Sb2SSeTe [C2/m, #12], -2% biaxial strain in the (100) plane | rev-vdW-DF2 | first-shell Te bond distance (max.): 2.988 Å | out-of-plane strain ε$_⊥$ for the (100) orientation: 2.197 %
rhombohedral Sr$_2$PtGe [R3m] | PBEsol | bulk elastic modulus: 25 GPa
tetragonal NpRu$_2$Ge$_2$ [I4/mmm] | HSE06 | net spin moment: 0.78 μ_B/atom
wurtzite MnTe, +1% equibiaxial strain in (10$\bar{1}$0) | PBEsol (remark: not the ground state) | c lattice constant: 7.288 Å | mass density: 4.912 g cm⁻³ | mean NN distance: 2.712 Å | shortest Te–neighbor distance in the first coordination shell: 2.712 Å | first-shell Te bond distance (max.): 2.723 Å | out-of-plane strain ε$_⊥$ for the (10$\bar{1}$0) orientation: -1.195 %; vs lab value: unstrained MnTe (hexagonal, P63/mmc): density 6 g/cm³ (298 K); unstrained MnTe (wurtzite, P63mc): a = 4.48, c = 7.32 Å (298 K)
B7N3Sb2As2 [P1] | r²SCAN | hole conductivity effective mass (directional harmonic mean): 0.396 mₑ | median optical transition energy: 5.856 eV
monoclinic ordered Zn$_{0.5}$Hg$_{0.5}$Se [P2$_1$/m] | rev-vdW-DF2 | lowest ω$_{opt}$(Γ) (< 0 if imaginary): 23.07 1/cm
cubic GeHfO$_3$ [Pm$\bar{3}$m] | AM05 | median optical transition energy: 4.528 eV
orthorhombic Pt$_2$CuAl [Cmmm] | HSE06 | calculated band-gap energy: 0.00 eV
orthorhombic HfAlGe [Cmcm], +1.5% equibiaxial strain in (001) | PBEsol | volume: 17.8 A^3/atom
rhombohedral MgCd$_2$Sn$_2$Te$_5$ [R$\bar{3}$m] | PBEsol | lowest ω$_{opt}$(Γ) (< 0 if imaginary): 33.85 1/cm
beta-TeO$_2$ [Pbca], under an applied pressure of 8 GPa | rev-vdW-DF2 | electron band mass: 0.50 mₑ
monoclinic Pb$_2$Ge$_3$HgTe$_6$ [C2/m] | PET-OMAD-S (machine-learned potential) | bulk elastic modulus: 48 GPa
hexagonal NaRbLa$_2$O$_4$ [P$\bar{6}$m2] | GW (G0W0@r²SCAN) | calculated band-gap energy: 5.08 eV
orthorhombic Mn$_2$IrCo$_2$CuAl$_2$ [I222] | vdW-DF2 (remark: doubtful: it includes the strain energy of another functional's geometry) | energy difference ΔE with respect to the P$\bar{4}$m2 arrangement having 100% dissimilar-atom pairs: -3.504 meV atom⁻¹
CS2 [Pbcn] | LDA | calculated minimum direct band gap: 2.472 eV
orthorhombic TaPt$_3$ [Pmmn], at the lattice parameters of TaAu$_3$ | PBEsol | mean NN distance: 2.790 Å | mean distance d$_{avg}$ of the 12 nearest atoms from the Pt site: 2.885 Å
tetragonal CrN [I4/mmm] | PBEsol | volume: 8.5 A^3/atom; vs lab value: CrN (Fm-3m): volume 8.92 Å³/atom (diffraction)
cubic Kr [Im$\bar{3}$m] | HSE06+D3 (remark: doubtful: two programs disagree under rVV10) | volume: 55.4 A^3/atom
orthorhombic CoNiB [Aem2] | PBEsol (remark: doubtful) | net spin moment: 0.19 μ_B/atom
orthorhombic LaTaN$_2$O [Fmmm], +0.75% equibiaxial strain in (001) | r²SCAN | electron band mass: 0.38 mₑ
monoclinic NbMo$_2$PtSe$_8$ [P2/m] | LDA | DOS near E$_F$ (about ±0.4 eV): 0.652 states/eV per atom
tetragonal Pb$_4$Ga$_4$GeS$_{12}$ [P$\bar{4}$2$_1$c], under biaxial strain of +3.6% in the (001) plane, other dimensions fixed | PET-OMAD-S (machine-learned potential) | lowest ω$_{opt}$(Γ) (< 0 if imaginary): 21.88 1/cm
trigonal Ga$_4$NP$_2$As [P3m1], P3m1 ordered phase, 40% dissimilar pairs | PBEsol | volume: 18.5 A^3/atom
hexagonal CaRh$_3$Ge$_2$ [P6/mmm] | r²SCAN | lattice constant a: 5.634 Å | c lattice constant: 3.717 Å | mass density: 8.031 g cm⁻³ | mean NN distance: 2.600 Å